First-principles data

formula  space group  system  functional  remark  result  observed
Cr2IrAu5  I4/mmm  -  GGA-PBEsol  -  atomic volume 15.8 Å³/atom  -
cubic Laves phase TiCr₂  -  -  HSE06 hybrid DFT  without LO-TO splitting  top zone-centre optical mode 409 cm-1  -
LaY₄Ta₂O₁₂  No. 8  -  SevenNet-l3i5 (machine-learned potential)  -  G_H 59.49 GPa; Young's modulus (Voigt–Reuss–Hill average) 157.2 GPa; highest zone-center phonon frequency of the computed cell 775.7 cm-1; enthalpy of mixing ΔH_mix from the C2/m end members La₅Ta₂O₁₂ and Y₅Ta₂O₁₂ 10.77 meV per atom; ν_VRH 0.321; speed of sound (longitudinal, polycrystalline) 5.909 km/s  -
Tl₃VSe₃S  No. 160  -  PET-OMat-S (machine-learned potential)  -  G_H 6.76 GPa; Young's modulus (Voigt–Reuss–Hill average) 18.30 GPa; highest zone-center phonon frequency of the computed cell 459.1 cm-1; enthalpy of mixing ΔH_mix from the I4̄3m end members Tl₃VS₄ and Tl₃VSe₄ -2.600 meV per atom; ν_VRH 0.354; speed of sound (longitudinal, polycrystalline) 2.163 km/s  -
η-AuSn₄  No. 68  +1.6% strain applied along the [001] axis  r2SCAN meta-GGA  -  atomic volume 25.7 Å³/atom  unstrained AuSn4 (Aea2): volume 24.84 Å³/atom (diffraction)
CaPdAl₆  No. 123  -  GGA-PBEsol  -  ΔE_f -0.38 eV per atom  -
TaNbPt2Pd8  C2/m  +1.5% uniaxial strain along [100]  GGA-PBEsol  -  N(E) within ~0.4 eV of E_F 0.652 states/eV per atom; strain energy E_s 1.852 meV per atom; uniaxial stress (tension positive) 2.608 GPa  -
Pd  Fm-3m  -  LDA (VWN)  -  N(E) within ~0.2 eV of E_F 2.270 states/eV per atom; average Fermi velocity 2.897 10⁵ m/s; direction-averaged ω_p 7.296 eV; direction-averaged resistivity scaling figure of merit (ρ_0λ) 4.134 10⁻¹⁶ Ω m²  plasma energy 5.67 eV (from infrared Drude fit, optical)
Ca3BBiO3  P63/mmc  -  MACE-MPA-0+D3(BJ) (machine-learned potential)  -  ΔE_f -2.44 eV per atom  -
ZrFe₄Pd  No. 216  -  r2SCAN meta-GGA  -  N(E) within ~0.2 eV of E_F 0.756 states/eV per atom; spin polarization P close to the Fermi level -66.39 %; maximum site-projected spin moment 2.678 μ_B  -
Hg2MgZn3S6  Cm  -  MACE-MPA-0 (machine-learned potential)  -  ΔE_f -0.66 eV per atom  -
ZrAgGa  No. 187  using the ZrAgAl cell parameters  TPSS  -  calculated electronic band gap 0.00 eV  -
BaCrF₆  No. 166  at a pressure of 8 GPa  r2SCAN+rVV10  -  atomic volume 12.4 Å³/atom  BaCrF6 (R-3m) at ambient pressure: volume 13.83 Å³/atom (diffraction)
AlBN2  P-4m2  at 6 GPa  PET-OMAD-S (machine-learned potential)  -  atomic volume 7.8 Å³/atom  -
LaAg₂Al₂  No. 139  -  r2SCAN meta-GGA  -  frequency of the lowest Γ-point optical mode (negative values denote imaginary frequencies) 62.61 cm-1  -
AlSc3Ru2  P4/mmm  -  PET-OMat-S (machine-learned potential)  -  frequency of the lowest Γ-point optical mode (negative values denote imaginary frequencies) 104.3 cm-1  -
LaTaNbRu₃  No. 139  -  PET-OMat-S (machine-learned potential)  -  G_H 54.18 GPa; Young's modulus (Voigt–Reuss–Hill average) 144.8 GPa; highest zone-center phonon frequency of the computed cell 236.8 cm-1; ν_VRH 0.336; speed of sound (longitudinal, polycrystalline) 4.502 km/s; transverse sound velocity v_t of the polycrystalline aggregate 2.235 km/s  -
CoFI  P21/m  -  DFT-LDA  doubtful: it includes the strain energy of another functional's geometry  ΔE_f -0.89 eV per atom  -
KRhF₆  No. 148  at a pressure of 10 GPa  r2SCAN meta-GGA  without LO-TO splitting  top zone-centre optical mode 667 cm-1  -
CoAl7  Fm-3m  on the lattice of CoPd7  GGA-PBEsol  -  frequency of the lowest Γ-point optical mode (negative values denote imaginary frequencies) 101.3 cm-1  -
NiAsSe  Pmn21  -  r2SCAN meta-GGA  -  atomic volume 17.1 Å³/atom  NiAsSe (P213): volume 16.66 Å³/atom (diffraction)
MoSi2-type Cr₂Al  -  under biaxial strain of +0.8% in the (110) plane  GGA-PBEsol  -  N(E) within ~0.2 eV of E_F 0.863 states/eV per atom; average Fermi velocity 2.704 10⁵ m/s; strain energy E_s 1.896 meV per atom; average in-plane normal stress (+ tensile, − compressive) 3.059 GPa  -
Mg₂AuAg  No. 225  -  PET-OMAD-S (machine-learned potential)  -  ΔE_f -0.44 eV per atom  -
MgPt₃O₈  No. 166  -  GGA-PBEsol  doubtful: it includes the strain energy of another functional's geometry  ΔE_f -0.81 eV per atom  -